DFT results

* Ge6La2Pt in No. 65: r²SCAN E_f -0.56 eV per atom
* KNaS2 in P63/mmc: r2SCAN's bands and phonons, by Fröhlich's formula Fröhlich α (electron or hole, whichever is larger) with r2SCAN phonons 3.4
* SiTeTh in No. 139: r²SCAN V/N 26.9 Å³/atom
* K3As7 in R3: HSE computed smallest direct gap 2.11 eV
* F3NaO2Tl2 in No. 166: r2SCAN+rVV10 E_f -1.68 eV per atom
* bismite (bismuth(III) oxide), nonmagnetic calculation: r²SCAN V/N 17.0 Å³/atom; vs measured: Bi2O3 (P21/c): volume 16.47 Å³/atom (diffraction)
* IIrTe in No. 156: r2SCAN+rVV10 E_f -0.20 eV per atom
* infinite-layer CaCuO2: r²SCAN crystallographic density D_x 4.85 g cm⁻³, cohesive energy per atom 4.92 eV per atom
* Pt3Sc2Sn3 in No. 193: GGA-PBE V/N 20.9 Å³/atom
* sodium tetrathiotantalate in No. 217: HSE computed smallest direct gap 3.11 eV
* CoFeGeNi in No. 216: r²SCAN E_f -0.12 eV per atom
* cesium vanadium trichloride in No. 221: r2SCAN+rVV10 V/N 25.4 Å³/atom; vs measured: CsVCl3 (P63/mmc): volume 27.28 Å³/atom (diffraction)
* ice XI (water): HSE V/N 10.3 Å³/atom; vs measured: volume 10.72 Å³/atom (diffraction)
* Sr2LuTaO6 in R-3: r²SCAN computed smallest direct gap 4.16 eV
* NiAs-type titanium monotelluride: GGA-PBE magnetic moment 0.00 Bohr magnetons per atom
* As4FeNi in No. 10: r²SCAN crystallographic density D_x 7.29 g cm⁻³, energy above the convex hull of competing phases -8 meV atom⁻¹, cohesive energy per atom 3.68 eV per atom, density of states at the Fermi energy 0.18 per eV per atom; vs measured: Fe0.5Ni0.5As2 (alloy, loellingite, Pnnm): density 7.28 g/cm³
* Ir3Sc in No. 194: GGA-PBE shear modulus G 109.7 GPa, Young's modulus 285 GPa
* BiMgNiO6Rb in No. 149: r2SCAN+rVV10 crystallographic density D_x 4.97 g cm⁻³, energy above the convex hull of competing phases 60 meV atom⁻¹, cohesive energy per atom 4.24 eV per atom
* PtRb2Te2 in No. 71: r2SCAN+rVV10 energy released on O2 uptake 4.00 eV per molecule, O2 uptake by weight in the first reaction step 6.2 %
* rhombohedral LAO: r²SCAN crystallographic density D_x 6.51 g cm⁻³, energy above the convex hull of competing phases -70 meV atom⁻¹, cohesive energy per atom 6.83 eV per atom; vs measured: density 6.51 g/cm³ (pseudocubic perovskite, single crystal, 298 K)
* AgBi3S2Te3 in No. 11: GGA-PBE computed electronic band gap 0.39 eV
* MgTiMo2O6 in Imm2: r²SCAN weak magnetisation μ0M 16.5 mT
* HO4V2 in No. 6: r2SCAN+rVV10 V/N 8.8 Å³/atom
* AuVF7 in P1: HSE Heyd–Scuseria–Ernzerhof (HSE06) energy gap E_g 1.49 eV